formula	symmetry	case	theory	remark	result	experiment
NaGaSe2	I4/mcm	-	PBEsol	-	density 4.636 g/cm³; mean distance to the nearest neighbour 2.627 Å; lattice constant a 7.520 Å; lattice constant c 6.350 Å; mean distance from the Se site to its 2 nearest neighbours 2.445 Å	-
Mg2ZnO3	C2/m	(010)-plane biaxial strain: -1%	PBEsol	-	mean electron effective mass 0.29 electron masses	-
Ga7AlP3As5	Cm	(001)-plane biaxial strain: +1.6%	PBE	-	computed smallest direct gap 0.766 eV	-
SnPtS4	P2/m	-	PBE+D3(BJ)	-	formation energy -0.51 eV per atom	-
Zn2Hg2Se3Te	Pm	at 8 GPa	PBEsol+U	-	computed band gap 0.38 eV	-
Cd4ZnSe5	Imm2	-	Stillinger-Weber (force field)	without LO-TO splitting	highest zone-center phonon frequency 307 cm⁻¹	-
defect chalcopyrite CdGa2S4	I-4	-	HSE06@PBE	-	computed band gap 3.17 eV	band gap = 3.4 eV (indirect, optical absorption)
Nb2S3Se	P3m1	(0001)-plane biaxial strain: +2%	PBE+D3(BJ)	-	strain normal to the (0001) plane -1.038 %	-
Fe6PtGe	P4/mmm	-2.4% uniaxial strain along [001], other dimensions held	PBE	-	mean distance to the nearest neighbour 2.527 Å; shortest distance from Fe to its first shell of neighbours 2.507 Å; longest distance from Fe to its first shell of neighbours 2.662 Å	-
TiSe2	P42/nmc	at 2 GPa	SevenNet-0 (machine-learned potential)	-	volume 20.9 Å³ per atom	TiSe2 (P-3m1) at ambient pressure: volume = 21.60 Å³/atom (diffraction)
Be3MgS2Se2	R3m	-	PET-OMat-S (machine-learned potential)	-	volume 17.9 Å³ per atom	-
MnAgAl2	P4/mmm	-	MACE-MPA-0 (machine-learned potential)	-	lowest optical phonon at the zone centre (negative if imaginary) 73.69 cm⁻¹	-
HfZrTi2Si4	Pm	-	vdW-DF	-	formation energy -0.67 eV per atom	-
Si8C7Ge	Pm	under uniaxial strain of -0.75% in the [010] direction	PBEsol	-	volume 11.3 Å³ per atom	-
Sn2Ge5Si5	P3m1	under uniaxial strain of +1% in the [11-20] direction	PBE	-	volume 24.4 Å³ per atom	-
MgZnCl4	-	nanosheet	HSE06@PBE	-	ionization potential 9.01 eV	-